First-principles data

compound  symmetry  system  theory  remark  result  expt.
MgTe  P4<sub>2</sub>/mnm, #136  -  evGW0@r2SCAN  -  calculated bandgap 4.09 eV  MgTe (phase not stated): band gap = 3.6 eV
Cs2PbZn2Se4  C2/m  -  r2SCAN  -  B<sub>0</sub> 27 GPa  -
KHO  P2<sub>1</sub>, #4  -  PBEsol  doubtful: it relaxed to a cell whose proportions differ from the given one's by over 8%  static relative permittivity 8.5  -
CrVMoTaC<sub>2</sub>  P4mm, #99  ε_[110] = -2%, uniaxial  HSE06  -  min. optical phonon freq. at Γ (imag. as negative) 148.3 cm-1  -
β1-AlCu<sub>3</sub>  Fm-3m, #225  ε_[111] = -1.5%, uniaxial  r2SCAN  -  volume per atom 12.0 Å^3/atom  -
Sr<sub>2</sub>OI<sub>2</sub>  Ibam, #72  -1% biaxial strain parallel to (100)  PBEsol  -  min. optical phonon freq. at Γ (imag. as negative) 46.37 cm-1; relative permittivity ε<sub>r</sub> (electronic contribution, averaged over directions) 4.116; n<sub>avg</sub> (long-wavelength limit, mean over directions) 2.029  -
BeO  I4/m  -  B3LYP  -  volume per atom 8.0 Å^3/atom  BeO (P63mc): volume = 6.90 Å³/atom (diffraction)
MoMn<sub>3</sub>  Immm, #71  -  r2SCAN  doubtful; without LO-TO splitting  highest Γ-point phonon frequency 258 cm-1  -
CaAuLi  Imm2  at 1.5 GPa  BEEF-vdW  -  near-Fermi-level density of states (DOS, window half-width ≈ 0.2 eV) 0.476 states/eV per atom  -
ordered In<sub>0.2</sub>Ga<sub>0.8</sub>P<sub>0.6</sub>Sb<sub>0.4</sub>  R3m, #160  +3% biaxial strain in (0001), no Poisson relaxation  HSE06  -  strain energy E<sub>s</sub> 21.05 meV/atom; mean in-plane stress σ<sub>∥</sub> (positive = tensile) 4.239 GPa  -
ZnSr<sub>2</sub>O<sub>2</sub>Br<sub>2</sub>  C2/m, #12  -1% biaxial strain parallel to (100)  LDA  -  volume per atom 20.1 Å^3/atom  -
InNaCs<sub>2</sub>Br<sub>3</sub>Cl<sub>3</sub>  Fmm2, #42  -  MACE-MPA-0 (machine-learned potential)  -  elastic-constant Debye temperature T<sub>D</sub> 162.1 K  -
Y<sub>2</sub>SiTe  I4<sub>1</sub>/amd, #141  -  r2SCAN  -  ΔH<sub>f</sub> -1.27 eV per atom  -
ZrCu2Si2  I4/mmm  -  PBEsol  -  C<sub>33</sub> 260.4 GPa; C<sub>44</sub> 78.60 GPa; Drude ħω_p (rms average over x, y and z) 3.114 eV; Drude ħω_p (ab-plane component) 3.176 eV; unscreened plasma frequency along c 2.988 eV; orientationally averaged ρλ figure of merit 25.48 10⁻¹⁶ Ω m²  -
ordered Ta<sub>0.25</sub>Nb<sub>0.75</sub>NO  P1, #1  -  r2SCAN  -  average distance d<sub>avg</sub> from Nb to the 7 nearest atoms 2.097 Å  -
Si<sub>2</sub>Se<sub>3</sub>O  C2, #5  -  PET-MAD-S 1.6 (machine-learned potential)  -  volume per atom 23.9 Å^3/atom  -
CdAuCsSe<sub>2</sub>  Cmme, #67  -1.5% biaxial strain parallel to (001)  PET-OMAD-S (machine-learned potential)  -  volume per atom 29.4 Å^3/atom  -
SrCa3P2  R-3m  -  rVV10  -  B<sub>0</sub> 20 GPa  -
BiNi<sub>6</sub>V  P4/mmm, #123  -3% biaxial strain parallel to (001)  r2SCAN  without LO-TO splitting  highest Γ-point phonon frequency 295 cm-1  -
NiRu<sub>2</sub>  I4/mmm, #139  -  HISS  -  calculated bandgap 0.00 eV  -
antiperovskite InTi<sub>3</sub>N  -  ε_[001] = +4.5%, uniaxial  LDA  without LO-TO splitting  highest Γ-point phonon frequency 657 cm-1  -
3R-AlCuO<sub>2</sub>  -  ε_[11-20] = +0.8%, uniaxial  r2SCAN+D4  -  volume per atom 9.9 Å^3/atom  unstrained AlCuO2 (R-3m): volume = 10.04 Å³/atom (diffraction)
CuScMg  Cmcm, #63  -  HISS  -  near-Fermi-level density of states (DOS, window half-width ≈ 0.2 eV) 0.452 states/eV per atom  -
MgHf3As4  Pm-3m  -  WC  -  near-Fermi-level density of states (DOS, window half-width ≈ 0.2 eV) 0.310 states/eV per atom  -